| crystal | symmetry | system | method | remark | result | measured |
|---|---|---|---|---|---|---|
| Mn2LaSiN | #63 | -1.5% uniaxial strain along [100] | PET-OMat-S (machine-learned potential) | - | volume 14.7 Å³ per atom | - |
| GeSiCSn | #24 | +2% uniaxial strain along [010], other dimensions held | PET-MAD-S 1.6 (machine-learned potential) | - | energy relative to the unstrained cell 4.189 meV/atom; uniaxial stress, positive in tension 3.641 GPa | - |
| TiPtIn | P-62m | - | MACE-MPA-0 (machine-learned potential) | - | formation energy -0.57 eV per atom | - |
| MgMnNb6 | #200 | - | rMS-RPBEl | - | volume 17.1 Å³ per atom | - |
| Mg3NiO4 | Cmmm | - | rigid-ion Morse (force field) | - | elastic Debye temperature 770.6 K | - |
| GaHg2PtGd4 | #47 | -2.25% uniaxial strain along [010] | hybrid DFT (HSE06) | without LO-TO splitting | highest zone-center phonon 145 cm⁻¹ | - |
| C5H4O3 | #14 | at 8 GPa | r2SCAN+D3(BJ) | doubtful: the cell isn't fully relaxed | hole mass (harmonic mean over directions) 2.811 m_e | - |
| NbHf2Se6 | #12 | - | rev-vdW-DF2 | - | density of states within about 0.2 eV of the Fermi level 0.374 states/eV per atom | - |
| NiHfSr2O6 | #123 | P4/mmm order with 67% unlike pairs | DFT (r2SCAN) | - | volume 12.2 Å³ per atom | - |
| Fe3Pb4O8Cl | #123 | at 6 GPa | WC | - | density of states within about 0.4 eV of the Fermi level 0.399 states/eV per atom; spin polarisation near the Fermi level -48.67 %; largest spin moment on one atom 3.712 μB | Fe3Pb4O8Cl (P4/mmm): ordered moment = 3.94 μB (for Fe, at 10 K, by neutron diffraction, on a powder) |
| ZrO2 | #166 | - | HSE06+D3(BJ) | - | theoretical band gap 5.46 eV | ZrO2 (phase not stated): band gap = 5.8 eV (gate oxide) |
| Ga2Hf3 | #127 | - | PET-OMat-S (machine-learned potential) | - | shear modulus (Hill average) 66.08 GPa; Young's modulus (Hill average) 168.0 GPa; elastic constant C11 218.6 GPa; elastic constant C12 65.27 GPa; elastic constant C13 100.7 GPa; elastic constant C33 141.3 GPa | - |
| CrS | #194 | - | HSE12s | not the ground state | magnetic moment 1.77 μB per atom | - |
| Ga3Al3Rh4Ir2 | #47 | - | HSE12 | - | theoretical band gap 0.00 eV | - |
| GaTi6N | #148 | - | DFT (r2SCAN) | - | lattice constant a 7.791 Å; lattice constant c 6.955 Å; density 5.054 g/cm³; mean distance to the nearest neighbour 2.156 Å | - |
| Sn8S3Se4Te | #123 | on the lattice of Pb8S3Se4Te | DFT (r2SCAN) | - | theoretical band gap 0.00 eV | - |